{"formula": "zincblende gallium monophosphide", "sg": "F-43m, cubic", "case": "under biaxial strain of +0.8% in the (001) plane", "xc": "AM05", "calculated lowest direct bandgap [eV]": 1.749, "observed": "unstrained GaP (F-43m): smallest direct gap = 2.78 eV (298 K, at zone centre)"}
{"formula": "B1 lithium hydride", "xc": "HSE06", "calculated lowest direct bandgap [eV]": 4.034}
{"formula": "rutile germanium(IV) oxide", "sg": "P4_2/mnm, tetragonal", "case": "pressurized to 8 GPa", "xc": "HSE06@PBE", "calculated lowest direct bandgap [eV]": 3.859, "observed": "GeO2 (rutile, P42/mnm) at ambient pressure: band gap = 4.68 eV"}
{"formula": "chalcopyrite lithium gallium ditelluride", "sg": "I-42d, tetragonal", "case": "pressurized to 2 GPa", "xc": "optB88-vdW", "calculated lowest direct bandgap [eV]": 1.878, "observed": "LiGaTe2 (chalcopyrite, I-42d) at ambient pressure: band gap = 2.41 eV (single crystal, 298 K)"}
{"formula": "wurtzite germanium carbide", "case": "under biaxial strain of -1% in the (0001) plane", "xc": "GW (G0W0 from PBE)", "calculated lowest direct bandgap [eV]": 4.151}
{"formula": "antiperovskite K3IO", "xc": "GW (G0W0 from PBE)", "calculated lowest direct bandgap [eV]": 2.276}
{"formula": "BAs (boron monoarsenide)", "sg": "F-43m, cubic", "case": "same cell size and shape as BP", "xc": "HSE06@PBE", "calculated lowest direct bandgap [eV]": 4.351, "observed": "unstrained BAs (zinc blende, F-43m): smallest direct gap = 4.12 eV (300 K, spectroscopic ellipsometry)"}
{"formula": "zincblende gallium monoarsenide", "sg": "F-43m, cubic", "case": "pressurized to 4 GPa", "xc": "PBE0@PBE", "calculated lowest direct bandgap [eV]": 2.400, "observed": "GaAs (F-43m) at ambient pressure: band gap = 1.43 eV (bulk)"}
{"formula": "akimotoite (magnesium metasilicate)", "sg": "R-3, rhombohedral", "case": "pressurized to 6 GPa", "xc": "PBE", "calculated lowest direct bandgap [eV]": 6.307, "observed": "MgSiO3 (enstatite, Pbca) at ambient pressure: band gap = 8.8 eV (300 K, normal-incidence specular reflectance)"}
{"formula": "zincblende beryllium monoxide", "xc": "PBEsol", "calculated lowest direct bandgap [eV]": 7.565, "observed": "BeO (P63mc): band gap = 10.59 eV (ground-state structure, not zinc-blende)"}
{"formula": "2H-elemental silicon", "xc": "rSCAN", "calculated lowest direct bandgap [eV]": 1.208, "observed": "Si (phase not stated): smallest direct gap = 3.4 eV (4 K)"}
{"formula": "CdZnSe2", "sg": "P-4m2", "xc": "HSE06@PBE", "calculated lowest direct bandgap [eV]": 1.637, "observed": "CdZnSe2 (alloy, F-43m): band gap = 2.1 eV (experimental value quoted from Adachi's 2009 compilation)"}
{"formula": "wurtzite carborundum", "case": "wurtzite input cell", "xc": "RPBE", "calculated lowest direct bandgap [eV]": 3.941, "observed": "SiC (3C, F-43m): smallest direct gap = 5.8 eV (X5v-X1c critical point transition, assigned with band calculation, reflectivity)"}
{"formula": "cubic potassium metatantalate", "case": "[001] axis strained uniaxially by -3%", "xc": "GW (G0W0 from PBE)", "calculated lowest direct bandgap [eV]": 3.939, "observed": "unstrained KTaO3 (Pm-3m): smallest direct gap = 4.15 eV (295 K, spectroscopic ellipsometry)"}
{"formula": "sphalerite zinc telluride", "xc": "PBE+D3(BJ)", "calculated lowest direct bandgap [eV]": 1.315, "observed": "band gap = 2.26 eV"}
{"formula": "T2-MgAl2C2", "sg": "P-3m1", "xc": "HSE06@PBE", "calculated lowest direct bandgap [eV]": 3.836}
{"formula": "zincblende magnesium monosulfide", "xc": "PBE", "calculated lowest direct bandgap [eV]": 3.378}
{"formula": "delafossite AgInO2", "sg": "R-3m", "xc": "PBE", "calculated lowest direct bandgap [eV]": 1.119, "observed": "smallest direct gap = 3.0 eV (3-layer polytype, powder, diffuse reflectance)"}
{"formula": "pyrite-type ruthenium(IV) sulfide", "xc": "LAK", "calculated lowest direct bandgap [eV]": 1.144, "observed": "smallest direct gap = 1.85 eV"}
{"formula": "rocksalt strontium monotelluride", "sg": "Fm-3m, cubic", "xc": "HSE06@PBE", "calculated lowest direct bandgap [eV]": 3.236, "observed": "smallest direct gap = 3.6 eV (optical spectroscopy)"}
{"formula": "α-GeTe", "sg": "R3m", "case": "+0.75% biaxial strain in the (0001) plane", "xc": "r2SCAN", "calculated lowest direct bandgap [eV]": 0.828}
{"formula": "RbN3 (rubidium azide)", "sg": "P4/mmm, tetragonal", "xc": "r2SCAN", "calculated lowest direct bandgap [eV]": 4.236}
{"formula": "antifluorite Na2Se", "sg": "Fm-3m", "xc": "GW (G0W0 from PBE)", "calculated lowest direct bandgap [eV]": 3.690}
{"formula": "Mg2CaAs2", "sg": "P-3m1, trigonal", "case": "same cell size and shape as CaMg2Sb2", "xc": "GW (G0W0 from PBE)", "calculated lowest direct bandgap [eV]": 1.284}